Formula & Space group & System & Functional & Remark & Result & lab value \\
\hline
AuSr2Sb & P4/mmm & - & DFT-PBEsol & - & D(E) averaged from about 0.2 eV below to about 0.2 eV above E_F 0.300 states/eV per atom; mean carrier speed at the Fermi energy 6.510 10⁵ m/s; shear modulus (VRH average) 22.57 GPa; E_Hill 57.46 GPa; ΔE (vs. Fm-3m phase) 76.57 meV per atom; ν_VRH 0.273 & - \\
AgRbCsSb & Ama2 & +1.5% (001) biaxial strain & evGW@r2SCAN & - & calculated bandgap 2.3 eV & - \\
MoPtTe4 & P-3m1 & - & r2SCAN+rVV10 & - & E_f -0.3 eV per atom & - \\
AuYO2 & R-3m & - & MACE-MPA-0 (machine-learned potential) & - & lowest zone-center optical phonon frequency (negative if imaginary) 88.00 cm^-1 & - \\
Tl2O & P-3m1 & - & DFT-r2SCAN & - & calculated bandgap 0.7 eV & - \\
rocksalt TiC & - & ε_[111] = +1%, uniaxial & DFT-PBEsol & - & cell volume per atom 10 Å³/atom & unstrained TiC (Fm-3m): volume 10.13 Å³/atom (diffraction) \\
Sn3Cu2Sc & P6/mmm & - & PET-OMat-S (machine-learned potential) & - & c11 66.72 GPa; c12 67.44 GPa; c13 38.12 GPa; c33 140.9 GPa; c44 -3.35 GPa & - \\
Ba3SrTa2O9 & P-3m1 & - & MACE-MPA-0 (machine-learned potential) & - & cell volume per atom 16 Å³/atom & Ba3SrTa2O9 (P63/mmc): volume 16.34 Å³/atom (diffraction) \\
ordered Ta0.25Nb0.75 & P2/m & cell parameters taken from TaMo3 & DFT-r2SCAN & - & electron-phonon coupling parameter 1.164; average distance an electron travels between collisions at room temperature 3.128 nm & - \\
Zn2RuY3 & P4/mmm & - & optB88-vdW & - & E_f -0.4 eV per atom & - \\
HgCuAgSiSe4 & I-4 & - & r2SCAN+D3(BJ)-ATM & doubtful: the gap is so narrow that the bands may be inverted & conduction-band effective mass 0.05 mₑ & - \\
ordered SnS0.75Se0.25 & I4/mmm & - & PET-MAD-S 1.6 (machine-learned potential) & - & E_f -0.4 eV per atom & - \\